Simulation summary

LDA run on Cs2RbAsF6 (space group Fm-3m) finished: average electronic part of the relative permittivity = 2.505, direction-averaged n(0) = 1.583, double refraction (ne − no) = 0.000, lowest Γ-point phonon frequency excluding acoustic modes (imaginary reported as negative) = -81.00 cm^-1
LDA run on Ag₂BiGaS₄ (space group I4̄) finished: hole effective mass (harmonic mean over directions) = 0.681 m₀
PET-MAD-S 1.6 (machine-learned potential) run on InGeI2Br (space group Cm) finished: atomic volume = 37.0 A^3/atom
r2SCAN run on Ca2Fe2OS2F2 (space group I4/mmm) finished: lowest Γ-point phonon frequency excluding acoustic modes (imaginary reported as negative) = 18.74 cm^-1
rVV10 run on HfH₂SeS (space group C2/m) (remark: doubtful: the cell may not be fully relaxed) finished: highest Gamma-point phonon wavenumber of the calculated cell = 4260 cm^-1
HISS run on NbWRu₆Si₄ (space group I4/mmm) finished: atomic volume = 12.9 A^3/atom
SCAN run on SrMg₆InGa (space group P4mm) finished: DOS within ~0.4 eV of EF = 0.378 states/eV per atom, SrMg₆Ga₂–SrMg₆In₂ mixing energy (P4/mmm endmembers as reference) = 0.571 meV atom⁻¹
DD-r²SCANH run on Al₃As₂Sb (space group I4̄m2) finished: calculated E_gap = 1.92 eV
PBEsol run on ordered AgBa₀.₅Sr₀.₅Sb (space group P4̄m2) finished: average electron effective mass = 0.07 m₀
HSE06 run on ordered YZrGe₀.₅Si₀.₅ (space group P4mm) (remark: doubtful: it includes the strain energy of another functional's geometry) finished: formation energy from the elements = -0.79 eV per atom
PBEsol run on CaO2 (space group Pa-3) finished: lowest Γ-point phonon frequency excluding acoustic modes (imaginary reported as negative) = 118.0 cm^-1
PBEsol run on rock-salt quicklime, ε_[110] = +1.6%, uniaxial finished: atomic volume = 13.7 A^3/atom [measured: unstrained CaO (Fm-3m): volume = 13.95 Å³/atom (298 K, diffraction)]
r²SCAN+SOC run on rock-salt niobium monocarbide finished: DOS within ~0.4 eV of EF = 0.353 states/eV per atom
PET-OMAD-S (machine-learned potential) run on In₄P₂NSb (space group Pmm2) finished: atomic volume = 24.2 A^3/atom
PBEsol run on In4S4TeSe (space group Imm2), +1.5% shear strain between [010] and [001] (remark: without LO-TO splitting) finished: top zone-centre optical mode = 337 cm^-1
LDA run on PdCu₃N (copper palladium nitride) (space group Pm3̄m) finished: formation energy from the elements = -0.02 eV per atom